DFT results

Formula	Space group	System	Functional	Remark	Result	measured
triclinic TaHf15C8N8	P1	(001) face	DFT (r2SCAN)	-	surface energy per unit area 2.46 J/m²	-
pirquitasite (AZTS)	I-4	(123) face	DFT (r2SCAN)	may be polar	surface energy per unit area 0.54 J/m²	-
monoclinic InAu6Mg3	P21/m	(10-2) face	DFT-PBEsol	-	E_vac − EF 4.55 eV	-
monoclinic ordered LiTe0.5S1.5	P21/c	-	r2SCAN+rVV10	-	D_calc 3.28 g/cc; formation energy ΔEcp relative to the most competing phases -55 meV per atom; energy of cohesion 3.29 eV atom⁻¹	-
trigonal dizirconium carbide	P-3m1	(01-13) face	DFT (r2SCAN)	-	surface energy per unit area 1.74 J/m²	-
CoMn2O4	I41/amd	start: r²SCAN	G₀W₀@r2SCAN	-	Eg (G0W0/r2SCAN) 1.76 eV; smallest same-spin direct gap from G0W0 on top of r²SCAN 1.77 eV; CBM spin splitting (G0W0, r²SCAN starting point) 0.00 eV; exchange splitting of the valence band maximum from G₀W₀ on top of r²SCAN 0.00 eV	-
orthorhombic CuPtPd2	Cmmm	-	DFT (r2SCAN)	-	volume 14.2 Å³ per atom	-
monoclinic Ti2La2SiO9	C2/m	-	DFT (r2SCAN)	-	volume 12.5 Å³ per atom	volume 12.42 Å³/atom (diffraction)
CaPdBi	Pnma	(101) surface	RPBE	-	DFT-RPBE adsorption energy E_ads of H -0.08 eV	-
hexagonal Ti2Zr	P6/mmm	(10-12) face	DFT (r2SCAN)	-	surface energy per unit area 1.93 J/m²	-
enargite-type copper(I) tetrathiophosphate	-	-	r2SCAN+rVV10	no self-trapped carrier was found	EST (hole) 0.00 eV	-
orthorhombic CuGeAsS	Pca21	(010) face	DFT (r2SCAN)	on (010), C next to Cu, H to S	E_ads(dissociated CH4, adjacent fragments, r2SCAN) 2.18 eV	-
orthorhombic Al5Cu6	Cmmm	-	DFT (r2SCAN)	-	rms electron velocity at the Fermi level 10.30 10⁵ m/s; plasma frequency along the a axis 6.88 eV; intraband plasma frequency for b-axis polarisation 5.91 eV; unscreened plasma frequency along c 5.89 eV	-
monoclinic Ag4K2S3	C2/m	-	r2SCAN+rVV10	-	calculated bandgap 0.34 eV	-
orthorhombic Pt5Y2Ge3	Ibam	-	DFT (r2SCAN)	-	volume 18.2 Å³ per atom	-
Sc3SnB	Pm-3m	-	DFT (r2SCAN)	-	D_calc 4.37 g/cc; formation energy ΔEcp relative to the most competing phases -11 meV per atom; energy of cohesion 4.99 eV atom⁻¹; electronic DOS g(EF) 0.24 per eV per atom	-